We ran MEAM (force field) on hcp copper (under biaxial strain of +1% in the (11-20) plane) and found that its volume per atom is 11.9 Å3/atom. When unstrained Cu (Fm-3m) is measured, the volume is 11.79 Å³/atom (293 K, diffraction).

We ran rev-vdW-DF2 on FeCl2 (space group C2/m) (+1.5% uniaxial strain along [010]) (remark: not the ground state) and found that its magnetic moment is 0.00 μB/atom. When unstrained FeCl2 (R-3m) is measured, the saturation moment per atom is 1.467 μB (single crystal, in a saturating field, 4.2 K, saturation magnetisation above the metamagnetic transition).

When PbGe3Se8 (space group Cmmm, no. 65) (lattice parameters set to PbSn3Se8 values) is calculated with DFT (PBEsol), the average nearest-neighbor distance is 2.629 Å and the Ge-site bond length averaged over the 6 nearest neighbours is 2.664 Å.

When Pb5HgSe5Te (space group P3m1, no. 156) is calculated with DFT (LDA), the density of states N(E) averaged over approximately EF ± 0.4 eV is 0.086 states/eV per atom.

We ran DFT (PBEsol) on Ba2CeCrS6 (space group P4/mmm) and found that its heat of formation is -1.41 eV/atom.

When FeCoC2O6 (space group R-3, no. 148) (under biaxial strain of -2.4% in the (0001) plane) is calculated with DFT (LDA), the lattice constant a is 4.489 Å, the unit-cell parameter c is 14.82 Å, the density ρ is 4.523 g/cm3, the average nearest-neighbor distance is 1.435 Å, the shortest bond length from O to its first coordination sphere is 1.286 Å and the longest O–neighbour distance in the first coordination sphere is 1.286 Å.

When geikielite (magnesium titanate) (space group R-3, no. 148) is calculated with DFT (r2SCAN) (remark: doubtful), the reciprocal of the direction-averaged inverse hole effective mass is 2.462 m_0.

When NiPt6Ge (space group P4/mmm, no. 123) is calculated with DFT (PBEsol), the density ρ is 18.68 g/cm3, the average nearest-neighbor distance is 2.716 Å, the lattice constant a is 3.863 Å, the unit-cell parameter c is 7.755 Å and the Ge-site bond length averaged over the 12 nearest neighbours is 2.752 Å.

We ran MACE-MPA-0 (machine-learned potential) on TiMoPt3Co3 (space group P-4m2, no. 115) (remark: without LO-TO splitting) and found that its highest Γ-point phonon frequency is 248 1/cm.

We ran PET-MAD-S 1.6 (machine-learned potential) on HgPb (space group P-6m2, no. 187) and found that its heat of formation is 0.03 eV/atom.

We ran DFT (PBEsol) on Hf6TaNbC8 (space group C2/m) (-4.5% biaxial strain in the (001) plane, other dimensions held) and found that its calculated band gap is 0.00 eV.

When Al6N5P (space group Cm, no. 8) (lattice parameters set to Ga6N5P values) is calculated with DFT (PBEsol) (remark: doubtful: the gap is so narrow that the bands may be inverted), the reciprocal of the direction-averaged inverse hole effective mass is 0.389 m_0.

We ran DFT (r2SCAN) on BeTeO4 (space group I-4, no. 82) and found that its lattice constant a is 4.911 Å, its unit-cell parameter c is 7.373 Å, its density ρ is 3.747 g/cm3, its average nearest-neighbor distance is 1.655 Å, its shortest bond length from Te to its first coordination sphere is 1.816 Å and its longest Te–neighbour distance in the first coordination sphere is 1.816 Å.

We ran PET-OMat-S (machine-learned potential) on CoAg3Cu2Sn6 (space group P-3m1, no. 164) (uniaxial strain ∥ [11-20]: +2%) and found that its elastic strain energy is 0.553 meV atom⁻¹ and its uniaxial stress (tension positive) is 0.444 GPa.

When BaHg (space group Pm-3m, no. 221) (under biaxial strain of +2% in the (001) plane) is calculated with optB86b-vdW, the density of states N(E) averaged over approximately EF ± 0.2 eV is 0.718 states/eV per atom, the average vF is 6.510 10⁵ m/s and the avg. in-plane stress (+ = tension) is 1.070 GPa.

When Al2GaNSb2 (space group P3m1, no. 156) is calculated with DFT (PBEsol), the density ρ is 4.641 g/cm3, the average nearest-neighbor distance is 2.299 Å, the lattice constant a is 3.963 Å, the unit-cell parameter c is 10.03 Å and the Sb-site bond length averaged over the 4 nearest neighbours is 2.609 Å.

We ran DFT (LDA) on L21 CrCo2Al (under biaxial strain of +1.5% in the (111) plane, other dimensions fixed) and found that its density of states N(E) averaged over approximately EF ± 0.2 eV is 1.079 states/eV per atom, its average vF is 1.187 10⁵ m/s, its spin polarization ratio near the Fermi energy is 96.75 % and its maximum atom-resolved spin moment is 1.400 μB.

When LiTi2O4 spinel (under biaxial strain of -1.5% in the (001) plane) is calculated with RPBE, the density of states N(E) averaged over approximately EF ± 0.4 eV is 0.363 states/eV per atom, the elastic strain energy is 2.865 meV atom⁻¹ and the avg. in-plane stress (+ = tension) is -2.976 GPa.

We ran DFT (PBEsol) on MoRuNi2 (space group Pmmm, no. 47) and found that its density ρ is 10.60 g/cm3, its average nearest-neighbor distance is 2.524 Å, its lattice constant a is 2.591 Å, its unit cell dimension b is 3.740 Å, its unit-cell parameter c is 5.084 Å and its Ru-site bond length averaged over the 12 nearest neighbours is 2.587 Å.

We ran DFT (PBEsol) on manganese telluride (space group P63/mmc, no. 194) (+1.5% shear deformation between [0001] and [1-100]) and found that its average vF is 3.311 10⁵ m/s, its maximum atom-resolved spin moment is 3.744 μB, its elastic strain energy is 0.466 meV atom⁻¹ and its shear stress σs is 0.479 GPa. Measurements on unstrained MnTe (NiAs type, P63/mmc) find an ordered moment of 5 μB (for Mn).

We ran WC on a sheet of V2CO2 and found that its density of states N(E) averaged over approximately EF ± 0.2 eV is 0.324 states/eV per atom.

We ran PET-OMat-S (machine-learned potential) on ordered CuS0.5Se0.5 (space group P3m1, no. 156) (under biaxial strain of +1% in the (0001) plane) and found that its elastic strain energy is 2.055 meV atom⁻¹ and its avg. in-plane stress (+ = tension) is 1.748 GPa.

We ran PET-MAD-S 1.6 (machine-learned potential) on ordered Sn0.5Ge0.1Si0.4 (space group Imm2, no. 44) and found that its volume per atom is 27.5 Å3/atom.

When AlAg (space group Pm-3m, no. 221) is calculated with DFT (r2SCAN), the density of states N(E) averaged over approximately EF ± 0.2 eV is 0.422 states/eV per atom and the average vF is 8.681 10⁵ m/s.

We ran DFT (LDA) on ordered PtGe0.5Si0.5 (space group P21/c, no. 14) (lattice parameters set to Ni2GeSi values) and found that its density of states N(E) averaged over approximately EF ± 0.4 eV is 0.235 states/eV per atom.

When PdAu2In3 (space group R3m, no. 160) (under biaxial strain of +1% in the (0001) plane) is calculated with DFT (PBE), the density of states N(E) averaged over approximately EF ± 0.2 eV is 0.410 states/eV per atom and the avg. in-plane stress (+ = tension) is 0.902 GPa.

We ran TPSS on silver selenide (space group Cmce, no. 64) (lattice parameters set to Ag2Te values) and found that its density of states N(E) averaged over approximately EF ± 0.2 eV is 0.063 states/eV per atom.

When zinc sulfide (space group P3m1, no. 156) (uniaxial strain ∥ [1-100]: +2.4%) is calculated with PET-OMat-S (machine-learned potential), the volume per atom is 20.4 Å3/atom. Measurements on unstrained ZnS (4-layer polytype, P63mc) find a volume of 19.81 Å³/atom (diffraction).

When CdZnO2 (space group R-3m) (at 12 GPa) is calculated with DFT (PBEsol), the lattice constant a is 3.082 Å, the unit-cell parameter c is 15.39 Å, the density ρ is 8.258 g/cm3, the average nearest-neighbor distance is 2.153 Å and the Cd-site bond length averaged over the 6 nearest neighbours is 2.284 Å.

We ran DFT (PBEsol) on SnGe2SiO8 (space group C2, no. 5) and found that its polycrystalline shear wave velocity is 2.246 km/s and its elastic-constant Debye temperature TD is 292.8 K.

When CaMgZn4As4 (space group P2/m) (-3.6% biaxial strain in the (001) plane) is calculated with DFT (r2SCAN), the calculated band gap is 0.00 eV.

When SnReSe4 (space group P-6m2, no. 187) (under biaxial strain of +0.8% in the (0001) plane) is calculated with DFT (PBE), the density of states N(E) averaged over approximately EF ± 0.2 eV is 0.516 states/eV per atom.